Crystal & Space group & Case & Method & Remark & Result & lab value \\
\hline
Al$_{7}$P$_{4}$As$_{3}$ & #1 & - & PBEsol & - & computed largest spacing between adjacent energy levels near the Fermi level 1.351 eV; computed energy gap between occupied and unoccupied states 1.351 eV & - \\
CdGa$_{5}$Al$_{5}$O$_{16}$ (cadmium gallium aluminum oxide) & #8 & point defect V$_\text{O}^{0}$ (site 12 of 12), supercell of 27 atoms & TPSSh & - & computed largest spacing between adjacent energy levels near the Fermi level 2.812 eV; computed energy gap between occupied and unoccupied states 2.812 eV & - \\
Ba$_{4}$GaTaO$_{8}$ (barium gallium tantalum oxide) & #65 & point defect Rb$_\text{Ba}$ (site 1 of 2), 12.5% Rb-doped & r²SCAN & - & computed largest spacing between adjacent energy levels near the Fermi level 3.919 eV; computed energy gap between occupied and unoccupied states 0.000 eV & - \\
In$_{2}$CrMnO$_{6}$ (indium chromium manganese oxide) & #1 & point defect V$_\text{O}^{0}$ (site 2 of 6), supercell of 30 atoms & HISS & - & computed largest spacing between adjacent energy levels near the Fermi level 1.302 eV; computed energy gap between occupied and unoccupied states 1.302 eV; net spin magnetic moment per cell 21 Bohr magnetons; maximum site-projected spin moment 4.198 Bohr magnetons & - \\
In$_{5}$GaP$_{4}$Sb$_{2}$ & #8 & point defect Al$_\text{In}$ (site 2 of 5), 1/15 substitution & HSE06 & - & computed largest spacing between adjacent energy levels near the Fermi level 0.405 eV; computed energy gap between occupied and unoccupied states 0.405 eV & - \\
Sn2ZnO3 & Pmmn & neutral O vacancy (next to 2 Sn and 2 Zn), 24-atom cell & rVV10 & - & computed largest spacing between adjacent energy levels near the Fermi level 0.354 eV; computed energy gap between occupied and unoccupied states 0.354 eV & - \\
Cu$_{2}$ZnSnS$_{4}$ (copper zinc tin sulfide) & #82 & - & r²SCANh & - & computed largest spacing between adjacent energy levels near the Fermi level 1.138 eV; computed energy gap between occupied and unoccupied states 1.138 eV & - \\
CaAl2O4 & P21/m & Pt substituting for Al (site 2 of 2), 12.5% Pt & HSE06 & doubtful & computed largest spacing between adjacent energy levels near the Fermi level 2.581 eV & - \\
Y$_{2}$ZrO$_{5}$ (yttrium zirconium oxide) & #15 & - & B1WC & - & computed largest spacing between adjacent energy levels near the Fermi level 5.783 eV; computed energy gap between occupied and unoccupied states 5.783 eV & - \\
Ga$_{3}$Al$_{5}$As$_{7}$Sb & #8 & - & AM05 & - & computed largest spacing between adjacent energy levels near the Fermi level 0.814 eV; computed energy gap between occupied and unoccupied states 0.814 eV & - \\
Mg2Ga3AlO8 & R3m & - & SCAN0 & - & computed largest spacing between adjacent energy levels near the Fermi level 6.153 eV; computed energy gap between occupied and unoccupied states 6.153 eV & - \\
M'-YTaO$_{4}$ & - & - & PBEsol0 & - & computed largest spacing between adjacent energy levels near the Fermi level 6.484 eV; computed energy gap between occupied and unoccupied states 6.484 eV & optical gap = 5.1 eV (at an unstated temperature, from absorption and luminescence, on a powder) \\
ScPS$_{4}$ & - & point defect Ti$_\text{Sc}$ in a sheet, 1/6 substitution & HSE06 & - & computed largest spacing between adjacent energy levels near the Fermi level 2.469 eV; computed energy gap between occupied and unoccupied states 2.469 eV; net spin magnetic moment per cell 1 Bohr magnetons; maximum site-projected spin moment 0.863 Bohr magnetons & - \\
Tl2PdBr4 & P4/mmm & - & DSH & doubtful & computed largest spacing between adjacent energy levels near the Fermi level 2.760 eV & - \\
CdZnTe$_{2}$ (cadmium zinc telluride) & #5 & - & WC & - & computed largest spacing between adjacent energy levels near the Fermi level 0.729 eV; computed energy gap between occupied and unoccupied states 0.729 eV & - \\
reidite (ZrSiO$_{4}$) & #88 & point defect Se$_\text{Si}$, 1/4 substitution & GAM & - & computed largest spacing between adjacent energy levels near the Fermi level 3.017 eV; computed energy gap between occupied and unoccupied states 3.017 eV & undoped ZrSiO4 (phase not stated): band gap = 6.5 eV \\